Computed values

Q: What does rev-vdW-DF2 give for triclinic Hf2ZrSnS8 (P1) (P1 order)?
A: The V/N is 22.5 Å³ per atom.

Task: estimate the GGA-PBEsol result for VGeO4 (I-4).
Answer: transverse acoustic velocity v_T in polycrystalline form 1.930 km/s and Debye characteristic temperature from elastic data 241.8 K

Task: estimate the r²SCAN result for tetragonal TiW7 (P4/mmm).
Answer: ρ_calc 17.44 g cm⁻³, avg. NN distance r_NN 2.742 Å, unit-cell parameter a 4.480 Å, c lattice constant 6.333 Å and avg. NN distance at the Ti site (8 neighbors) 2.746 Å

Task: estimate the MACE-MPA-0 (machine-learned potential) result for La2NiO4 (I4/mmm) (+2% biaxial strain in the (001) plane).
Answer: V/N 13.9 Å³ per atom
When unstrained La2NiO4 (I4/mmm) is measured, the volume is 13.61 Å³/atom (diffraction).

Task: estimate the HSE result for triclinic Zn3PbCd6S2Te8 (P1).
Answer: V/N 32.0 Å³ per atom

Q: What does DFT-LDA give for NbMoW2Ru4Co8 (I4mm)?
A: The DOS near E_F (about ±0.4 eV) is 0.919 states/eV per atom.

Q: What does SevenNet-l3i5 (machine-learned potential) give for orthorhombic SrAuGa (Pnma)?
A: The K_0 is 47 GPa.

Q: What does GGA-PBEsol give for rhombohedral MgNiC2O6 (R-3)?
A: The C44 is 61.09 GPa, the max. atomic spin moment m_s is 1.575 μ_B, the Poisson's ratio from the Hill-averaged bulk and shear moduli is 0.267, the longitudinal wave speed c_L in a polycrystal is 7.701 km/s, the transverse acoustic velocity v_T in polycrystalline form is 4.342 km/s and the Debye characteristic temperature from elastic data is 690.8 K.